Computed values

1. Cs3(BH4)(B12H12) in No. 195: HSE calculated E_g^dir 6.15 eV, calculated E_g^SOC 6.15 eV
2. Rb3NpF8 in I4/mmm: HSE calculated E_g^dir 3.41 eV
3. BaCeAcN3 in No. 11: r²SCAN calculated E_g^dir 1.03 eV, calculated E_g^SOC 0.93 eV
4. Na7US6 in No. 146: HSE calculated E_g^dir 2.71 eV
5. Rb2KF6 in Pm: HSE calculated E_g^dir 3.98 eV
6. Sm2OS2 in No. 14: HSE (remark: 4f levels left out) calculated E_g^dir 3.50 eV
7. Na3Y3TcO8 in No. 166: HSE calculated E_g^dir 3.71 eV
8. Ag2Al2Te3S in No. 5: HSE calculated E_g^dir 2.16 eV, calculated E_g^SOC 2.03 eV, calculated direct band gap with SOC 2.03 eV
9. AgCuPO4 in No. 61: HSE calculated E_g^dir 3.18 eV
10. Sr2La6Cu3IrO16 in No. 12: r²SCAN+U calculated E_g^dir 0.39 eV
11. FeSeCl7 in No. 1: HSE calculated E_g^dir 3.48 eV
12. C5H9NOS in P21/c: HSE calculated E_g^dir 5.08 eV, calculated E_g^SOC 5.04 eV
13. La6O8Se in No. 148: HSE calculated E_g^dir 4.69 eV, calculated E_g^SOC 4.47 eV
14. PtIn8O8 in Fm-3m: HSE calculated E_g^dir 1.76 eV, calculated E_g^SOC 1.66 eV, calculated direct band gap with SOC 1.66 eV
15. Na2Mn3I2Cl6 in No. 166: HSE calculated E_g^dir 4.04 eV, calculated E_g^SOC 3.84 eV
16. CaBiIrO6 in No. 163: HSE calculated E_g^dir 0.19 eV
17. CoAuO2 in No. 194: HSE calculated E_g^dir 2.32 eV, calculated E_g^SOC 1.28 eV, calculated direct band gap with SOC 2.15 eV
18. Ba3GeO in Imma: r²SCAN+rVV10 calculated E_g^dir 0.19 eV [experiment: Ba3GeO (Pnma): optical gap = 0.58 eV (at an unstated temperature, by diffuse reflectance, on a polycrystal)]
19. CaYCuSe3 in No. 63: r²SCAN calculated E_g^dir 1.52 eV
20. CuCoF5 in No. 15: HSE calculated E_g^dir 3.79 eV
21. CsRbRe2O8 in No. 166: HSE calculated E_g^dir 6.09 eV, calculated E_g^SOC 5.95 eV, calculated direct band gap with SOC 6.07 eV
22. Ba4SbS2 in No. 63: HSE calculated E_g^dir 0.36 eV
23. K2VI5 in No. 5: HSE calculated E_g^dir 2.30 eV, calculated E_g^SOC 2.11 eV
24. RbNaAg2Se2 in P-3m1: r²SCAN+rVV10 calculated E_g^dir 0.52 eV
25. schuetteite (mercuric subsulfate) in No. 144: HSE calculated E_g^dir 2.38 eV, calculated E_g^SOC 2.07 eV, calculated direct band gap with SOC 2.34 eV
26. Mg3CdCl8 in No. 166: r²SCAN+rVV10 calculated E_g^dir 4.83 eV
27. strontium mononitride in No. 12: HSE calculated E_g^dir 1.13 eV
28. Cs2RbBr3 in No. 164: HSE calculated E_g^dir 5.54 eV, calculated E_g^SOC 5.36 eV, calculated direct band gap with SOC 5.36 eV
29. SmTb2YN4 in No. 10: HSE (remark: 4f levels left out) calculated E_g^dir 0.81 eV
30. Er2SiO4S in Cmce: HSE (remark: 4f levels left out) calculated E_g^dir 3.88 eV
31. K3Pb2Cl8 in No. 2: HSE calculated E_g^dir 0.95 eV, calculated E_g^SOC 0.85 eV
32. ZrH2I2Br2 in No. 12: HSE calculated E_g^dir 1.96 eV, calculated E_g^SOC 1.73 eV, calculated direct band gap with SOC 1.83 eV